Simulation summary

Mn2As (dimanganese arsenide) [P4/nmm, #129]
functional: DFT-r2SCAN
remark: another defect is cheaper
minimum site-exchange energy of two unlike atoms: 2.93 eV

Nb3S3Se [P6_3/m, #176]
functional: r²SCAN+D4
shear modulus μ: 51 GPa
Young modulus: 129 GPa

AgCdCuS4Si [I-4, #82]
functional: HSE06+D3
total magnetic moment per atom: 0.00 μ_B/atom

BaS4Y2 [Pnma, #62], (100) face
functional: DFT-r2SCAN
VBM depth below vacuum: 4.76 eV

Ag2Sn2Sr [I4/mmm, #139], (101) face
functional: r²SCAN+rVV10
surface energy σ: 0.89 J/m²

RbLiS [P4/nmm]
functional: DFT-HSE06
theoretical minimum direct band gap: 3.91 eV
theoretical band-gap energy (incl. SOC): 3.80 eV

B3 beryllium telluride
functional: a search for surface states (r²SCAN)
surface band gap (semilocal DFT): 1.99 eV

AlGa2N3 [Imm2, #44], ion: Cu, by: interstitial, directions: 1
functional: a learned potential (on structures that it relaxed and DFT didn't)
E_m (Cu_i, lowest-barrier path, MLIP): 1.638 eV

N16NaNb15 [Fmm2, #42]
functional: DFT-r2SCAN
formation enthalpy: -1.25 eV atom⁻¹

MgTe [Fm-3m]
functional: r²SCAN+rVV10
remark: another defect is cheaper
minimum site-exchange energy of two unlike atoms: 7.44 eV

Cd2SeTe2Zn [Cmc2_1, #36]
functional: a fit to the RPA's screening (on r²SCAN's bands)
range-separation parameter μ: 1.16 Å⁻¹

Ca8Y [I4/mmm, #139]
functional: DFT-PBEsol
density ρ: 1.92 g/cm3
energy above the convex hull of competing phases: 55 meV/atom
density of states at the Fermi level: 1.52 per eV per atom

BeRu4Si3 [I4/mmm, #139]
functional: DFT-r2SCAN
density ρ: 8.68 g/cm3
energy above the convex hull of competing phases: -9 meV/atom
cohesive energy: 6.01 eV atom⁻¹
density of states at the Fermi level: 0.40 per eV per atom

B20 AuBe, (100) face
functional: DFT-r2SCAN
surface energy σ: 1.15 J/m²

FeMoO7V [P-1, #2]
functional: r²SCAN+U
shear modulus μ: 25 GPa
Young modulus: 68 GPa

Ca4ZrN4 [P-1]
functional: derived from HSE06, and from the study of doping limits (r²SCAN, against HSE06's band edges)
energy difference between the n-type and p-type doping limits: 1.77 eV

HfNZr4 [C2/c, #15], (301) face
functional: DFT-r2SCAN
surface energy σ: 1.97 J/m²

Bi8Lu7O32Sc [I222, #23], (100) face
functional: DFT-r2SCAN
surface energy σ: 1.17 J/m²

spinel CuInS4Sn [Imma, #74]
functional: DFT-HSE06
theoretical band gap: 1.32 eV
expt.: CuInS4Sn (alloy, Fd-3m): band gap 1.52 eV (UV-vis-NIR spectroscopy)

MoRuV2 [Fm-3m, #225]
functional: DFT-r2SCAN
formation enthalpy: -0.31 eV atom⁻¹

MnZn5 [Cmmm, #65]
functional: DFT-r2SCAN
average vacancy-set energy: 0.81 eV

Ba2(C3O3N3)(OCN) [P-1]
functional: an estimate of Ce³⁺'s light (PBEsol ΔSCF and a learned potential's force constants)
estimated Stokes shift of the Ce³⁺ emission: 0.34 eV
estimated bandwidth of each component of the Ce³⁺ emission doublet at room temperature: 237 meV

Ag16AlIn15S16Se16 [C2, #5]
functional: HSEsol
volume: 25.2 Å3/atom

BaPtSn3 [I4mm]
functional: r²SCAN+rVV10
volume: 26.7 Å3/atom